Calculated properties

NaLiTaNbO6 [No. 146]
functional: MACE-MPA-0 (machine-learned potential)
bulk modulus K: 98 GPa

ZnCdTe2 [No. 160]
functional: PBE+D3
remark: doubtful: it includes the strain energy of another functional's geometry
energy difference ΔE with respect to the P-4m2 phase: 5.56 meV per atom

VSn2S3Se3 [No. 156]
functional: DFT (PBE)
DOS near EF (about ±0.2 eV): 0.259 states/eV per atom
spin polarization ratio near the Fermi energy: 72.70 %
maximum spin magnetic moment on a single atom: 1.592 μ_B

MgCoV2O7 [No. 5]
functional: PBE+U
mean atomic volume: 14 Å³/atom

In5PAs4 [I-4]
functional: DFT-LDA
length of lattice vector a: 9.465 Å
unit cell dimension c: 5.988 Å
density: 5.601 g/cm^3
average nearest-neighbor distance: 2.569 Å
d_min(P–first shell): 2.532 Å
largest P–ligand distance in the first coordination shell: 2.532 Å

Ti3VSi2Ge2 [Pmmm]
functional: PET-MAD-S 1.6 (machine-learned potential)
mean atomic volume: 15 Å³/atom

Pt2Pd2GeSi3 [No. 6]
functional: PET-OMat-S (machine-learned potential)
lowest zone-center optical phonon frequency (negative if imaginary): 50.25 cm^-1

AlGa3O6 [No. 146], -2% biaxial strain parallel to (0001)
functional: HSE06@PBE
calculated band-gap energy: 5.0 eV
experiment: Al0.5Ga1.5O3 (alloy, monoclinic beta, C2/m): band gap = 5.15 eV (film, XPS energy loss onset)

InGaSe2 [No. 156], +0.75% biaxial strain parallel to (0001)
functional: HSE06@PBE
calculated band-gap energy: 1.0 eV

HfW2TiO8 [No. 47], -2.4% biaxial strain parallel to (010)
functional: r2SCAN meta-GGA
mean atomic volume: 11 Å³/atom

TaNb3N4 [No. 25], uniaxial [010] strain of -1.5%
functional: CHGNet 0.3.0+D3(BJ) (machine-learned potential)
energy difference ΔE with respect to the unstrained lattice: 3.254 meV per atom
uniaxial stress (+ tensile, − compressive): -6.597 GPa

NbMo2CN2 [No. 187]
functional: PET-OMAD-S (machine-learned potential)
lowest zone-center optical phonon frequency (negative if imaginary): 162.5 cm^-1

LiVCl4 [No. 109]
functional: r2SCAN meta-GGA
magnetic moment: 0.3 Bohr magnetons per atom

bromine trifluoride (BrF3) [No. 36]
functional: vdW-DF-C09
remark: doubtful: it relaxed to a cell whose proportions differ from the given one's by over 8%
electron effective mass: 1.45 m_e

tetradymite-type Sb2SeTe2, +1.5% biaxial strain in (0001), no Poisson relaxation
functional: DFT-LDA
energy difference ΔE with respect to the unstrained lattice: 5.089 meV per atom
⟨σ∥⟩ (tension positive): 1.778 GPa

BaSrHfTiO6 [No. 47]
functional: r2SCAN meta-GGA
formation enthalpy: -3.6 eV per atom